DFT results

We ran WC on rhombohedral Au3 K1 Na2 P1 Sb1 (space group R3m, rhombohedral) and found that its calculated E_g (direct) is 0.552 eV.
When monoclinic Mo1 Na2 O2 Se2 (space group C2/c, monoclinic) (on the lattice of Na2MoO2S2) is calculated with DFT-HSE06 (remark: doubtful: it relaxed to a cell whose proportions differ from the given one's by over 8%), the calculated E_g (direct) is 2.298 eV.
Measurements on unstrained CaMoO4 (tetragonal scheelite, I41/a) find a band gap of 3.79 eV (powder, UV-vis diffuse reflectance). We ran DFT-PBEsol on scheelite-type CaMoO4 (+1.5% uniaxial strain along [110]) and found that its calculated E_g (direct) is 3.343 eV.
We ran evGW0@r²SCAN on rhombohedral I1 Na1 O3 (space group R3m, rhombohedral) and found that its calculated E_g (direct) is 4.568 eV.